Ti2SnBaO6 (space group Amm2, #38) by PBE → computed band-gap energy 1.3 eV
CoNi3 (space group R-3m), -1.5% uniaxial strain along [0001], other dimensions held by LDA → magnetization M 0.8 Bohr magnetons per atom; vs experimental value: unstrained CoNi3 (alloy, Fm-3m): saturation moment per atom 0.9625 μB (magnetic induction)
VAlAs2I2 (space group Amm2, #38), -3% uniaxial deformation along [100] by PBE+D3(BJ) → unit-cell edge length a 11.82 angstrom, unit-cell parameter b 3.844 angstrom, unit-cell parameter c 6.440 angstrom, density 5.465 g/cm^3, average nearest-neighbor distance 2.669 angstrom, shortest Al nearest-neighbour distance 2.547 angstrom
PdCo2 (space group P-3m1, #164), +1.5% uniaxial deformation along [0001] by LDA → magnetization M 1.2 Bohr magnetons per atom
Y4Ti3SnO14 (space group R-3m), +4.5% shear strain between [1-100] and [11-20] by r²SCAN → computed direct band gap 3.377 eV
CaF2-type nickel disilicide, +3.6% shear deformation between [001] and [110] by GFN1-xTB (tight binding) (remark: without LO-TO splitting) → maximum zone-center phonon frequency (no LO-TO splitting) 204 cm-1
SnGe3 (space group P-4m2), +2% uniaxial strain along [110] by PBE → D(E) averaged from about 0.2 eV below to about 0.2 eV above EF 0.054 states/eV per atom
Sc5GaN6 (space group P-6m2, #187) by r²SCAN → hole conductivity effective mass (directional harmonic mean) 0.332 m_0
Ba3Ti2SnO9 (space group P4/mmm), at 8 GPa by PBE → change in cell volume -4.573 %
GeSb2Te4 (GST124), nanosheet by PBEsol → computed band-gap energy 0.3 eV
GePb2C2 (space group R3m, #160), 6 GPa by rev-vdW-DF2 → D(E) averaged from about 0.2 eV below to about 0.2 eV above EF 0.308 states/eV per atom
ordered MoS0.5SeTe0.5 (space group P3m1, #156), +0.5% biaxial strain parallel to (0001) by PBE0@PBE → computed direct band gap 1.925 eV
Ba2Fe3As4 (space group Ibam) by PBE → cell volume per atom 23 Å³/atom
WTa (space group Cmmm, #65) by MACE-MPA-0 (machine-learned potential) → total energy with respect to the Amm2 structure 4.60 meV atom⁻¹
MoReS2Se2, nanosheet, strained +1% along both in-plane axes by LDA (remark: doubtful) → E_vac − EF 4.4 eV
BiMn2CuSe4 (space group Cm, #8) by PBEsol → computed band-gap energy 0.3 eV
WO2 (tungsten dioxide) (space group P4_2/mnm, #136), using the HfO2 cell parameters by PBEsol → average nearest-neighbor distance 2.019 angstrom, W-site bond length averaged over the 6 nearest neighbours 2.082 angstrom
β-sodium disulfide (space group P6_3/mmc, #194), -0.5% biaxial strain parallel to (0001) by PBEsol → unit-cell edge length a 4.433 angstrom, unit-cell parameter c 10.06 angstrom, density 2.135 g/cm^3, average nearest-neighbor distance 2.508 angstrom, shortest Na nearest-neighbour distance 2.778 angstrom, maximum distance from Na to its first-shell neighbors 2.935 angstrom; vs experimental value: unstrained NaS (β, Li2O2 type, P63/mmc): a = 4.494, c = 10.228 Å (X-ray diffraction), density 2.05 g/cm³
ZnCaSeTe (space group R3m, #160), 6 GPa by HSE06@PBE → computed direct band gap 2.323 eV
BiSbS3, nanosheet, strained -0.8% along both in-plane axes by optB88-vdW → avg. in-plane σ2D (tension > 0) -0.765 N/m
CuC6 (space group P6/mmm, #191) by GFN1-xTB (tight binding) → cell volume per atom 9 Å³/atom
CaCH2O3Cl (space group C2/m, #12), +2% biaxial strain parallel to (001) by PBE → cell volume per atom 13 Å³/atom; vs experimental value: unstrained CaCH2O3Cl (C2/m): volume 11.88 Å³/atom (diffraction)
Sn2Au2CuAg3 (space group Amm2, #38) by PBE → D(E) averaged from about 0.2 eV below to about 0.2 eV above EF 0.265 states/eV per atom
NbAlCr2Se6 (space group R3, #146), +0.75% biaxial strain parallel to (0001) by PBEsol → strain perpendicular to the (0001) plane -0.788 %
PbInCo3S2 (space group R-3m, #166) by PET-OMat-S (machine-learned potential) (remark: without LO-TO splitting) → maximum zone-center phonon frequency (no LO-TO splitting) 398 cm-1
CuPt-ordered InAlP2 (space group R3m) by WC (remark: doubtful: it includes the strain energy of another functional's geometry) → total energy with respect to the P3m1 configuration with 17% unlike-atom pairs -3.965 meV atom⁻¹
In2Ru3Mn3C2 (space group P4mm, #99), +1.2% shear deformation between [001] and [110] by PBEsol → magnetization M 0.7 Bohr magnetons per atom
α-lithium aluminate (space group R-3m, #166) by PBE+D3 → mean clamped-ion dielectric constant 3.089
PdNiGe2 (space group Pmn21) by PBEsol → unit-cell edge length a 3.485 angstrom, unit-cell parameter b 5.574 angstrom, unit-cell parameter c 5.989 angstrom, density 8.859 g/cm^3, average nearest-neighbor distance 2.405 angstrom, shortest Ni nearest-neighbour distance 2.412 angstrom
AlTaO4 (aluminum tantalate) (space group C2/c, #15) by PBEsol → heat of formation -3.0 eV/atom
ZnGaAlO4 (space group R3m, #160) by PBEsol → electron band mass 0.27 m_0
Ni12Eu2P7 (space group P-6, #174) by PBE+U → maximum local spin moment 6.640 Bohr magnetons